DFT-PBE predicts that Sr2HfZrO6 (space group P4/mmm, #123) has an E_f of -3.32 eV atom⁻¹. DFT (r2SCAN) predicts that a freestanding sheet of VReS4 has an E_f of -0.89 eV atom⁻¹. DFT-PBE gives TbCoBi3 (space group Pbcm, #57) an E_f of -0.26 eV atom⁻¹. SevenNet-0 (machine-learned potential) gives TaMoC2 (space group Imm2, #44) an E_f of -0.18 eV atom⁻¹. Experiment gives K3As (P63/mmc) a formation enthalpy of -0.48 eV/atom (298 K, thermochemical tables). DFT-PBEsol predicts that K3As (space group P63/mmc, #194) has an E_f of -0.32 eV atom⁻¹. DFT-PBEsol gives TaTiSi4 (space group Amm2, #38) an E_f of -0.52 eV atom⁻¹. PET-OMAD-S (machine-learned potential) gives Ta3VW2N6 (space group Pmm2) an E_f of -1.05 eV atom⁻¹. SCAN gives GeSiO4 (space group Cmmm) an E_f of -2.38 eV atom⁻¹. PBE+U gives EuGeSi3O9 (space group P-6c2, #188) an E_f of -3.05 eV atom⁻¹. DFT-PBE gives Ba2CoVO6 (space group Pmm2, #25) (remark: doubtful: it includes the strain energy of another functional's geometry) an E_f of -2.34 eV atom⁻¹. DFT-PBE predicts that LaScTa2O8 (space group P2, #3) (remark: doubtful: it includes the strain energy of another functional's geometry) has an E_f of -3.14 eV atom⁻¹. PBE+U predicts that NaNiCrF6 (space group P42nm, #102) has an E_f of -2.82 eV atom⁻¹. PBE+D3 predicts that GeSi3O8 (space group P321) (P321 order with 50% unlike pairs) (remark: doubtful: it includes the strain energy of another functional's geometry) has an E_f of -2.34 eV atom⁻¹. PW91 gives normal spinel MgGa2O4 an E_f of -2.21 eV atom⁻¹. DFT-PBE gives Ni3ZnSi (space group Pm-3m) an E_f of 0.29 eV atom⁻¹. r²SCAN+rVV10 gives RbY2CuS4 (space group Cmcm, #63) an E_f of -2.01 eV atom⁻¹.